Simulation summary

Compound  Symmetry  Case  Method  Theoretical energy gap [eV]  observed
wolframite-type ScNbO4  P2/c  -  HSE03  5.0  band gap = 4.8 eV (monoclinic wolframite-type, powder, UV-vis diffuse reflectance)
Al2CO  R3m  -  hybrid DFT (HSE06)  0.3  -
Tl2O  -  2D sheet  DFT (PBE)  0.9  -
CuAu-I-type GaAs0.5Sb0.5  -  -  DFT (PBEsol)  0.0  GaAs0.5Sb0.5 (alloy, F-43m): band gap = 0.81 eV
tetragonal PbTiO3  -  -  GW (G0W0 from PBE)  3.8  -
Mo2Co3Pt3  P-4m2  -  DFT (r2SCAN)  0.0  -
ordered AlTe0.5Se0.5  -  2D sheet, bilayer, 180° twist, Se on top of Te  HSE06@PBE  2.0  -
diamond cubic Si  Fd-3m  -  PBEsol0  1.9  band gap = 1.12 eV (cubic, 298 K)
ordered Pt3Sb0.5As0.5  I4mm  1:1 superlattice  DFT (PBE)  0.0  -
AlInGa4P6  P3m1  1 + 1 superlattice  PBE0@PBE  2.5  -
ordered In0.5Al0.25Ga0.25P0.5As0.5  Pm  3:3 superlattice  DFT (PBE)  0.4  -
Pd2AsPBr2  P21  -  HSEsol  0.4  -
Bi2Te2S  -  sheet  rVV10  0.9  -
EuSrAgAuAs2  P3m1  1:1 superlattice  DFT (PBEsol)  0.0  -
BaSrZrSnO6  Pmmm  1:1 superlattice  DFT (r2SCAN)  3.8  -
ordered Mg0.5Zn0.5SiS3  P1  1:1 superlattice  DFT (PBEsol)  2.5  -
ordered Rb2K0.5Na0.5AuO  P4/mmm  2:2 superlattice  PBE+D3  0.3  -
B4AsPSb2  R3m  1 + 1 superlattice  hybrid DFT (HSE06)  1.1  -
MoTe2  -  2D sheet, two monolayers stacked with a 180° twist, tellurium over hollow sites  hybrid DFT (HSE06)  1.6  -
Al2SeS  -  sheet  DFT (PBE)  2.1  -
Si3H  -  2D sheet, 180°-twisted bilayer, H-on-H stacking  PBE0@PBE  2.2  -
Ti2PdPtGeSi  P-4m2  2:2 superlattice  r²SCAN0  2.1  -
MnBi2Te4  -  sheet  vdW-DF-cx  0.8  -
Bi2SeTe2  -  2D sheet, 180°-twisted bilayer, Te-on-Te stacking  hybrid DFT (HSE06)  1.1  -
ordered W0.5Mo0.5SeS  P3m1  2:2 superlattice  HSE06@PBE  1.1  W0.5Mo0.5SeS (alloy, P63/mmc): optical gap = 1.74 eV (nanostructure, UV-Vis absorbance)
BaSrTi2O6  Pmm2  2 + 2 superlattice  revPBE  1.8  Ba0.5Sr0.5TiO3 (alloy, Pm-3m): optical gap = 3.2 eV (film, spin-coated at 8000 rpm on Si, annealed at 850 C, Tauc plot from reflectance)